When Ba3CoO6 (C2/m) is calculated with DFT-PBEsol, the calculated band gap is 0.00 eV.

We ran DFT-PBEsol on AgAlSe2 (P42/m) and found that its lowest optical phonon at the zone centre (negative if imaginary) is 28.31 cm⁻¹.

In experiments on InGaO3 (β-Ga2O3 type, C2/m), the band gap is 3.3 eV (approximate). We ran HISS on InGaO3 (R32) and found that its calculated band gap is 4.46 eV.

When GeC3 (Imm2) is calculated with GFN1-xTB (tight binding), the calculated band gap is 0.83 eV.

When NdNi4In (F-43m) is calculated with AM05+U, the volume is 14.5 Å³/atom.

When Sc4IrPd3 (P4/mmm) is calculated with DFT-r2SCAN, the resistivity at 300 K is 12.1 μΩ cm.

Measurements on CrB2 (P6/mmm) find a volume of 7.82 Å³/atom (diffraction). We ran DFT-r2SCAN on CrB2 (P63/mmc) and found that its volume is 7.7 Å³/atom.

We ran PBEsol+SOC on TiFeNiAl (F-43m) (+4.5% isotropic strain within the (001) plane) and found that its magnetic moment is 0.06 μB/atom.

When ordered Mg0.25Cd0.75S0.25Te0.75 (Amm2) (in the unit cell of MgZn3STe3) is calculated with DFT-r2SCAN, the lowest optical phonon at the zone centre (negative if imaginary) is -27.52 cm⁻¹.

When ordered Ti2Mg0.5Cd0.5 (Cmmm) is calculated with DFT-HSE06, the volume is 18.3 Å³/atom.

When In3PSb2 (P3m1) is calculated with DFT (LDA), the elastic Debye temperature is 220.7 K.

When KICl2 (R-3m) is calculated with DFT (LDA), the elastic constant C13 is 12.33 GPa, the elastic constant C33 is 20.84 GPa, the elastic constant C44 is 10.97 GPa, the Poisson's ratio (Hill average) is 0.336, the longitudinal speed of sound in a polycrystal is 2.784 km/s and the transverse speed of sound in a polycrystal is 1.383 km/s.

When Pb3MgSe2Te2 (R3m) is calculated with DFT-PBEsol (remark: doubtful), the lattice thermal conductivity across the c axis at 300 K is 0.803 W/(m K).

We ran HSEsol on ZrRuRhGa (F-43m) (+1.12% shear strain between [110] and [001]) and found that its calculated band gap is 0.00 eV.

When In7Zn2 (P-31m) (on the lattice of In7Pb2) is calculated with vdW-DF-C09 (remark: doubtful), the density of states within about 0.2 eV of the Fermi level is 0.568 states/eV per atom.

We ran DFT-r2SCAN on ordered Cs0.5Rb0.5AlS2 (C2) and found that its shortest distance from Rb to its first shell of neighbours is 3.629 Å and its longest distance from Rb to its first shell of neighbours is 3.685 Å.